First-principles data

r2SCAN run on NiPd3Cu8Si4 (Immm) finished: density = 8.480 g/cm³, mean distance to the nearest neighbour = 2.453 Å, lattice constant a = 5.010 Å, lattice constant b = 7.776 Å, lattice constant c = 10.04 Å, mean distance from Ni to its 12 nearest neighbours = 2.528 Å
PBEsol run on Ca2MgHg3O6 (C2/m) finished: density = 7.083 g/cm³, mean distance to the nearest neighbour = 2.040 Å, lattice constant a = 5.958 Å, lattice constant b = 10.34 Å, lattice constant c = 6.414 Å, β of the conventional cell = 107.9 °
PBEsol run on TiCoRh (P2/c) finished: density = 9.055 g/cm³, mean distance to the nearest neighbour = 2.498 Å, lattice constant a = 5.201 Å, lattice constant b = 7.438 Å, lattice constant c = 8.215 Å, β of the conventional cell = 104.5 °
r2SCAN run on Hf₂FeN₂ (I4/mmm) finished: density = 12.52 g/cm³, mean distance to the nearest neighbour = 2.058 Å, mean distance from Fe to its 2 nearest neighbours = 1.943 Å
r2SCAN run on ordered CsAl₀.₅Ga₀.₅H₂ (Pm) finished: density = 3.291 g/cm³, mean distance from Al to its 2 nearest neighbours = 1.668 Å
r2SCAN run on ordered Nb₃Se₀.₂₅S₀.₇₅ (Fm3̄) finished: density = 8.182 g/cm³, mean distance to the nearest neighbour = 2.609 Å, lattice constant a = 10.15 Å, mean distance from S to its 12 nearest neighbours = 2.833 Å, mean distance from Se to its 12 nearest neighbours = 2.856 Å
r2SCAN run on Nb₄N₅ (I4/m) finished: density = 7.243 g/cm³, mean distance to the nearest neighbour = 2.111 Å, lattice constant a = 6.878 Å, lattice constant c = 4.281 Å, mean distance from Nb to its 6 nearest neighbours = 2.162 Å; vs measured: a = 6.873, c = 4.298 Å (diffraction)
r2SCAN run on Pd4Ni2Si5Ge3 (Cm) finished: density = 6.990 g/cm³, mean distance to the nearest neighbour = 2.388 Å, lattice constant a = 18.23 Å, lattice constant b = 3.722 Å, lattice constant c = 6.344 Å, β of the conventional cell = 95.80 °
PBEsol run on Au₃In₃S₃TeSe₂ (Cm) finished: density = 6.812 g/cm³, mean distance to the nearest neighbour = 2.551 Å, lattice constant a = 7.443 Å, lattice constant b = 12.90 Å, lattice constant c = 7.137 Å, β of the conventional cell = 110.4 °
r2SCAN run on Ba₃As₂Sb (P6̄2m) finished: density = 4.866 g/cm³, mean distance to the nearest neighbour = 3.036 Å, lattice constant a = 8.972 Å, lattice constant c = 6.693 Å, mean distance from Sb to its nearest neighbour = 2.828 Å
r2SCAN run on WGe₂ (Cmcm) finished: density = 11.85 g/cm³, mean distance to the nearest neighbour = 2.663 Å, lattice constant a = 3.298 Å, lattice constant b = 12.79 Å, lattice constant c = 4.373 Å, mean distance from Ge to its 10 nearest neighbours = 2.745 Å; vs measured: WGe2 (MoSi2 type, I4/mmm): density 12.1 g/cm³ (X-ray density, Ge-rich limit of homogeneity range, X-ray powder diffraction)
rev-vdW-DF2 run on ordered In₀.₂₅Ga₀.₇₅SbSeTe₂ (Pm) finished: density = 6.184 g/cm³, mean distance to the nearest neighbour = 2.804 Å, lattice constant a = 7.341 Å, lattice constant b = 4.114 Å, lattice constant c = 19.44 Å, β of the conventional cell = 100.7 °